| Formula | Symmetry | System | Functional | Remark | Result | lab value |
|---|---|---|---|---|---|---|
| HfMoB₄ | P6/mmm | - | PBEsol | - | mean density of states in a window of roughly ±0.2 eV centred on E_F 0.363 states/eV per atom; shear modulus (VRH average) 216.1 GPa; VRH Young's modulus 520.1 GPa; C11 604.2 GPa; C12 132.1 GPa; C13 169.3 GPa | - |
| CoAlGe | P4/nmm | ε_biax = +1% in the (110) plane | r²SCAN | - | softest optical mode frequency at q = 0 (negative if unstable) 143.8 cm^-1 | - |
| Pt₂Ni₃ | R3̄m | - | MACE-MPA-0 (machine-learned potential) | without LO-TO splitting | highest optical phonon frequency at Γ 265 cm^-1 | - |
| ScTiCo2 | I4/mmm | - | PBEsol | - | mean density of states in a window of roughly ±0.4 eV centred on E_F 0.768 states/eV per atom; spin polarization near E_F 14.85 %; highest spin magnetic moment among all atomic sites 0.652 Bohr magnetons | - |
| La₂Zr₂O₅Te₂ | I4/mmm | at a pressure of 12 GPa | HSE06 | - | calculated minimum direct band gap 1.280 eV | - |
| YbIn₂Sb₂ | P3̄m1 | - | r²SCAN | doubtful | calculated energy band gap 0.00 eV | - |
| δ-Pd₂Al₃ | - | - | PBEsol | - | atomic volume 15.8 Å3/atom | - |
| GeO2 | Pna21 | -0.5% uniaxial strain along [100] | r²SCAN | - | softest optical mode frequency at q = 0 (negative if unstable) 87.23 cm^-1; mean high-frequency relative permittivity 2.692; n_avg (long-wavelength limit, mean over directions) 1.641 | unstrained GeO2 (P42/mnm): electronic permittivity = 4.4 (along c); unstrained GeO2 (hexagonal, P3121): refractive index = 1.71 |
| B1 strontium oxide | - | - | AFQMC | - | atomisation energy per atom 5.222 eV per atom | cohesive energy = 247 kcal/mol, or 5.36 eV per atom (298 K) |
| TiTaHfAl₅ | P4/mmm | - | PBEsol+DMFT | - | maximum PM-phase persistent d-shell moment 0.119 Bohr magnetons; maximum equal-time d-shell moment 1.643 Bohr magnetons; effective mass enhancement 1.064 | - |
| CaZn₃O₄ | R3̄m | - | r²SCAN | - | atomic volume 10.7 Å3/atom | - |
| GaAl₂BP₄ | Pmm2 | at a pressure of 1.5 GPa | MS0 | - | calculated minimum direct band gap 1.570 eV | - |
| KCaSb | P4/nmm | - | TASK | doubtful | reciprocal of the direction-averaged inverse hole effective mass 2.482 m_e | - |
| Zn₂GeSiBiSb₃ | P1 | - | PBEsol | - | E_f 0.09 eV per atom | - |
| LaTiBN | P4/nmm | - | r²SCAN | - | net spin moment 0.38 μB per atom | - |
| Rh₃Cu | P4/mmm | - | MACE-MPA-0 (machine-learned potential) | - | softest optical mode frequency at q = 0 (negative if unstable) 117.0 cm^-1 | - |
| YAgAu2 | I4/mmm | - | MACE-MPA-0 (machine-learned potential) | - | E_f -0.61 eV per atom | - |
| ZrNi₂Cu₃ | P6/mmm | - | HSE06 | doubtful: it includes the strain energy of another functional's geometry | E_f -0.11 eV per atom | - |
| Ge4AsP3 | I4mm | at 6 GPa | r²SCAN | - | atomic volume 17.3 Å3/atom | - |
| aluminum phosphate | P2₁ | ε_biax = +1.2% in the (001) plane | HSE06 | - | calculated energy band gap 7.27 eV | unstrained AlPO4 (phase not stated): optical gap = 8.1 eV |
| NiAs-type titanium monoselenide | P6₃/mmc | ε_biax = -2% in the (112̄0) plane | PET-MAD-S 1.6 (machine-learned potential) | - | softest optical mode frequency at q = 0 (negative if unstable) 178.8 cm^-1 | - |
| Au3Zn2Al | Cmmm | - | LDA | doubtful: it includes the strain energy of another functional's geometry | E_f -0.27 eV per atom | - |
| CdGeN2 | I-42d | - | PBEsol | - | atomic volume 13.0 Å3/atom | - |
| HfFe₅ | F4̄3m | - | r²SCAN | - | softest optical mode frequency at q = 0 (negative if unstable) 162.9 cm^-1 | - |